Computed values

Mn7C3 (Pnma) / r²SCAN / volume scaling exponent of the magnetic moment: 1.53 / bulk modulus of elasticity: 110 GPa
PtRh2Fe (No. 123) / r²SCAN / volume scaling exponent of the magnetic moment: 0.47 / bulk modulus of elasticity: 248 GPa
CoNiCuGe2 (Pmma) / r²SCAN / volume scaling exponent of the magnetic moment: 8.97 / bulk modulus of elasticity: 156 GPa
Ni5Co4Fe4 (No. 87) / r²SCAN / volume scaling exponent of the magnetic moment: 0.48 / bulk modulus of elasticity: 202 GPa
InSr2 (No. 189) / r²SCAN / volume scaling exponent of the magnetic moment: 0.30 / bulk modulus of elasticity: 22.6 GPa
ZnAuMn4N2 (No. 38) / r²SCAN / volume scaling exponent of the magnetic moment: 0.71 / bulk modulus of elasticity: 115 GPa
Ba2YCu3O7 (Pmmm) / r²SCAN / volume scaling exponent of the magnetic moment: 0.66 / bulk modulus of elasticity: 121 GPa; vs measured: bulk modulus = 125 GPa (adiabatic; optimal oxygen content, O7-δ)
ScY3 (No. 194) / r²SCAN / volume scaling exponent of the magnetic moment: 0.36 / bulk modulus of elasticity: 43.6 GPa
L12 Pd3V / r²SCAN / volume scaling exponent of the magnetic moment: 1.31 / bulk modulus of elasticity: 179 GPa; vs measured: Pd3V (I4/mmm): bulk modulus = 180.3 GPa (ultrasonic sound velocities at 10 MHz)
PbCo6Y12 (No. 204) / r²SCAN / volume scaling exponent of the magnetic moment: 2.91 / bulk modulus of elasticity: 53.4 GPa
LaYb3S6 (P21/m) / r²SCAN+rVV10 / volume scaling exponent of the magnetic moment: -0.25 / bulk modulus of elasticity: 72.2 GPa
VMnP (Pnma) / r²SCAN / volume scaling exponent of the magnetic moment: 2.53 / bulk modulus of elasticity: 178 GPa
Rh5Fe4Cr (No. 123) / r²SCAN / volume scaling exponent of the magnetic moment: 0.39 / bulk modulus of elasticity: 206 GPa
Ga8Ba3 (No. 71) / r²SCAN / volume scaling exponent of the magnetic moment: -1.77 / bulk modulus of elasticity: 43.7 GPa
InMnCu2S4 (No. 121) / r²SCAN / volume scaling exponent of the magnetic moment: 0.60 / bulk modulus of elasticity: 72.4 GPa
Zr2CoPTe (P63/mmc) / r²SCAN / volume scaling exponent of the magnetic moment: 0.92 / bulk modulus of elasticity: 129 GPa
Pt3CoLa2Ge4 (No. 115) / r²SCAN / volume scaling exponent of the magnetic moment: 0.91 / bulk modulus of elasticity: 128 GPa
Ti2Fe4Ga3 (P-3m1) / r²SCAN / volume scaling exponent of the magnetic moment: 2.24 / bulk modulus of elasticity: 123 GPa
RhCo3La2As4 (No. 115) / r²SCAN / volume scaling exponent of the magnetic moment: 1.60 / bulk modulus of elasticity: 130 GPa
CoNbTi4 (No. 123) / r²SCAN / volume scaling exponent of the magnetic moment: 2.02 / bulk modulus of elasticity: 134 GPa
Mn3FeAl4 (P4/mmm) / r²SCAN / volume scaling exponent of the magnetic moment: 1.02 / bulk modulus of elasticity: 105 GPa
LaCr4Al8 (I4/mmm) / r²SCAN / volume scaling exponent of the magnetic moment: 0.88 / bulk modulus of elasticity: 92.2 GPa
Co22B6Sb (Fm-3m) / r²SCAN / volume scaling exponent of the magnetic moment: 0.76 / bulk modulus of elasticity: 234 GPa
Ni2FeTi3 (No. 123) / r²SCAN / volume scaling exponent of the magnetic moment: 5.63 / bulk modulus of elasticity: 153 GPa
Pt7Rh3 (No. 12) / r²SCAN / volume scaling exponent of the magnetic moment: 7.39 / bulk modulus of elasticity: 240 GPa
Ca6Sr (No. 148) / r²SCAN / volume scaling exponent of the magnetic moment: -4.86 / bulk modulus of elasticity: 15.8 GPa
Ta4CrMn3 (P4/mmm) / r²SCAN / volume scaling exponent of the magnetic moment: 4.85 / bulk modulus of elasticity: 235 GPa
AgMn3B4O12 (No. 155) / r²SCAN+U / volume scaling exponent of the magnetic moment: 0.67 / bulk modulus of elasticity: 151 GPa
ZnY7 (No. 123) / r²SCAN / volume scaling exponent of the magnetic moment: 0.42 / bulk modulus of elasticity: 42.4 GPa
Mn3LaSr2O9 (No. 15) / r²SCAN+U / volume scaling exponent of the magnetic moment: 0.43 / bulk modulus of elasticity: 174 GPa
Mn3CuO8 (No. 166) / r²SCAN+U+rVV10 / volume scaling exponent of the magnetic moment: 0.11 / bulk modulus of elasticity: 46.8 GPa
Zr3Fe8Al (R3m) / r²SCAN / volume scaling exponent of the magnetic moment: 1.16 / bulk modulus of elasticity: 140 GPa